1. AlBP2 (R3m): PBEsol formation enthalpy -0.20 eV atom⁻¹
2. rock-salt SrO (Fm-3m), -1% biaxial strain in the (111) plane: PBEsol+D3(BJ) average volume per atom 16.1 Å^3/atom; vs measured: unstrained SrO (Fm-3m): volume 17.01 Å³/atom (diffraction)